DFT results

| compound | space group | system | theory | remark | result | expt. |
|---|---|---|---|---|---|---|
| rhombohedral Ge5Si3 | R3m | +1.2% uniaxial strain along [11-20] | Tersoff (force field) | - | volume 21.8 Å³ per atom | - |
| orthorhombic In2Ga3AsBi4 | Imm2 | - | DFT (LDA) | - | theoretical band gap 0.00 eV | - |
| tetragonal HgZnSe2 | I-42d | - | DFT-r2SCAN | - | hole mass (harmonic mean over directions) 0.141 m_e; highest zone-centre vibration of the computed cell 215.2 cm⁻¹ | - |
| tetragonal Al2PAs | P-4m2 | +2.4% uniaxial strain along [001] | optPBE-vdW | - | energy relative to the unstrained cell 3.223 meV/atom; uniaxial stress, positive in tension 2.001 GPa | - |
| cubic Sr6ZrO8 | Fm-3m | at 6 GPa | DFT-PBEsol | - | theoretical smallest direct gap 3.795 eV | - |
| hexagonal lanthanum sesquioxide | P-3m1 | +5.4% shear strain between [1-100] and [0001] | DFT (LDA) | - | energy relative to the unstrained cell 10.17 meV/atom; shear stress 3.876 GPa | - |
| HfTi3N4 | Pm-3m | - | DFT-PBEsol | - | energy of formation -1.88 eV per atom | - |
| hexagonal Zr2S | P63/mmc | - | DFT-r2SCAN | - | lowest optical phonon at the zone centre (negative if imaginary) 84.33 cm⁻¹ | - |
| rhombohedral In2PAs | R-3m | - | PET-OMat-S (machine-learned potential) | - | elastic constant C44 23.78 GPa; Poisson's ratio (Hill average) 0.266; Vickers hardness (empirical estimate) 3.972 GPa; longitudinal speed of sound in a polycrystal 4.104 km/s; transverse speed of sound in a polycrystal 2.316 km/s; elastic Debye temperature 251.4 K | - |
| rhombohedral CdSiBr6 | R-3 | - | PET-MAD-S 1.6+D3(BJ) (machine-learned potential) | - | bulk modulus 33 GPa | - |
| cubic caesium silver bismuth bromide | - | +0.5% biaxial strain in the (001) plane | WC | - | theoretical band gap 1.17 eV | unstrained Cs2AgBiBr6 (double perovskite, Fm-3m): band gap 2.1 eV (single crystal, indirect) |
| Heusler NbRu2Al | - | +1.5% biaxial strain in the (001) plane | DFT (LDA) | - | volume 14.4 Å³ per atom | unstrained NbRu2Al (Fm-3m): volume 14.43 Å³/atom (diffraction) |
| hexagonal diamond elemental silicon | P63/mmc | -1% biaxial strain in the (11-20) plane | CAM-B3LYP | - | theoretical band gap 3.52 eV | unstrained Si (4-layer polytype, P63/mmc): band gap 1.2 eV (optical transmission) |
| cubic Hf2RuCu | Fm-3m | - | DFT-HSE06 | - | lowest optical phonon at the zone centre (negative if imaginary) 121.1 cm⁻¹ | - |
| D019 Ni3In | - | +4.5% biaxial strain in the (11-20) plane | PBEsol+DMFT | - | largest lasting moment of a d shell in the paramagnet 0.224 μB; largest instantaneous moment of a d shell 1.013 μB; mass enhancement of the quasiparticles 1.978 | - |
| rhombohedral InGaS2 | R3m | +1% uniaxial strain along [0001], other dimensions held | HSE06+D3(BJ) | - | lowest optical phonon at the zone centre (negative if imaginary) 23.57 cm⁻¹ | - |
| cubic NbCo4Al | F-43m | +1.5% uniaxial strain along [001] | MACE-MPA-0 (machine-learned potential) | - | volume 12.2 Å³ per atom | - |
| tetragonal HfPd2Ni | I4/mmm | - | DFT-PBEsol | - | energy of formation -0.66 eV per atom | - |
| cubic HfCu3Se4 | P-43m | - | DFT-PBEsol | - | energy of formation -0.51 eV per atom | - |
| AgTlSe2 | R-3m | +2.4% biaxial strain in the (11-20) plane | DFT-HSE06 | doubtful: the cells may differ in a second way, such as a distortion that only some of them made, so their differences needn't come from the stated change | volume 24.6 Å³ per atom | unstrained AgTlSe2 (P-31m): volume 28.01 Å³/atom (diffraction) |
| hexagonal Hf2Al | P63/mmc | - | rev-vdW-DF2 | - | lowest optical phonon at the zone centre (negative if imaginary) 76.15 cm⁻¹ | - |
| tetragonal Cd2Zn3S4Se | I-4m2 | - | DFT-PBEsol | - | mean electron mass 0.13 electron masses | - |
| Ta2Si3C4Ge | I-4m2 | - | DFT (LDA) | - | density of states within about 0.2 eV of the Fermi level 0.542 states/eV per atom | - |
| tetragonal La2TiNbGe2 | P-4m2 | - | DFT-PBEsol | without LO-TO splitting | top optical phonon 264 cm⁻¹ | - |
| hexagonal V4GeSiN2 | P-6m2 | - | PET-OMAD-S (machine-learned potential) | - | elastic constant C44 122.6 GPa; Poisson's ratio (Hill average) 0.284; longitudinal speed of sound in a polycrystal 7.155 km/s; transverse speed of sound in a polycrystal 3.927 km/s; elastic Debye temperature 583.6 K | - |
| Cs2CaCd2S4 | C2/m | +1.2% uniaxial strain along [100] | DFT-r2SCAN | - | energy relative to the unstrained cell 0.513 meV/atom; uniaxial stress, positive in tension 0.463 GPa | - |
| K2NaLiTe2 | P-4m2 | - | PET-OMat-S (machine-learned potential) | - | lowest optical phonon at the zone centre (negative if imaginary) 55.99 cm⁻¹ | - |
| Al2B3P4Sb | R3m | - | PBEsol0+SOC | - | volume 16.1 Å³ per atom | - |
| tetragonal Ta2CO | P4/mmm | - | DFT (LDA) | - | theoretical band gap 0.00 eV | - |
| monoclinic Pd2Cl5F3 | Cm | -3.6% biaxial strain in the (001) plane, other dimensions held | WC | - | energy relative to the unstrained cell 17.05 meV/atom; mean in-plane stress, positive in tension -4.532 GPa | - |
| Zn2SnSiSb3P | P1 | - | DFT-PBEsol | - | theoretical band gap 0.21 eV | - |
| tetragonal CaOsO4 | I41/a | - | DFT-HSE06 | doubtful: two programs disagree under PBEsol | mean distance from the Os site to its 4 nearest neighbours 1.786 Å | - |